Calculated properties

According to PBE+D3(BJ), stibnite (antimony trisulfide) (using the Sb2Se3 cell parameters) (remark: without LO-TO splitting) has a highest zone-center phonon frequency of 330 cm-1.
At the r²SCAN level, a sheet of WPI (+1.5% biaxial strain in its plane) (remark: without LO-TO splitting) shows a highest zone-center phonon frequency of 312 cm-1.
At the PBE+D3(BJ) level, tetradymite-type Sb2SeTe2 (R-3m) (under biaxial strain of -1.6% in the (0001) plane) (remark: without LO-TO splitting) shows a highest zone-center phonon frequency of 184 cm-1. Measurements on unstrained Sb2SeTe2 (rhombohedral tetradymite-type, R-3m) find a highest zone-centre phonon of 168 cm⁻¹ (300 K, polarised micro-Raman).
According to GGA-PBE, BAl2N3 (Immm) (remark: without LO-TO splitting) has a highest zone-center phonon frequency of 789 cm-1.
At the CHGNet 0.3.0 (machine-learned potential) level, cubic strontium hafnate (remark: without LO-TO splitting) shows a highest zone-center phonon frequency of 551 cm-1.
According to r²SCAN, CuPt-ordered GaAlAs2 (P = 1 GPa) (remark: without LO-TO splitting) has a highest zone-center phonon frequency of 369 cm-1.
According to SevenNet-l3i5 (machine-learned potential), BaAl2ZrO6 (I-42m) (remark: without LO-TO splitting) has a highest zone-center phonon frequency of 667 cm-1.
According to rVV10, ScPbSbBr2 (P-6m2) (remark: without LO-TO splitting) has a highest zone-center phonon frequency of 285 cm-1.
According to GFN1-xTB (tight binding), B1 gallium nitride (remark: without LO-TO splitting) has a highest zone-center phonon frequency of 96 cm-1. As measured, GaN (F-43m) has a highest zone-centre phonon of 552 cm⁻¹.
At the Stillinger-Weber (force field) level, wurtzite cadmium selenide (P63mc) (+3% [11-20] uniaxial strain, lateral dimensions fixed) (remark: without LO-TO splitting) shows a highest zone-center phonon frequency of 254 cm-1.
At the r²SCAN level, rock-salt titanium carbide (Fm-3m) (remark: doubtful; without LO-TO splitting) shows a highest zone-center phonon frequency of 510 cm-1.
At the LDA level, a 2D slab of Bi2S3 (bismuth sulfide) (remark: without LO-TO splitting) shows a highest zone-center phonon frequency of 289 cm-1.
According to SevenNet-l3i5+D3(BJ) (machine-learned potential), AgH4InO4 (P2/m) (remark: without LO-TO splitting) has a highest zone-center phonon frequency of 3729 cm-1.
At the optB88-vdW level, RbCdSb (P4/nmm) (remark: without LO-TO splitting) shows a highest zone-center phonon frequency of 135 cm-1.
At the GGA-PBEsol level, ScGaN2 (R-3m) (remark: without LO-TO splitting) shows a highest zone-center phonon frequency of 640 cm-1.
According to GGA-PBE, tetragonal tungsten disilicide (I4/mmm) (ε_[100] = -0.75%, uniaxial) (remark: without LO-TO splitting) has a highest zone-center phonon frequency of 434 cm-1. When WSi2 (I4/mmm) is measured, the highest zone-centre phonon is 450 cm⁻¹ (film, Raman scattering).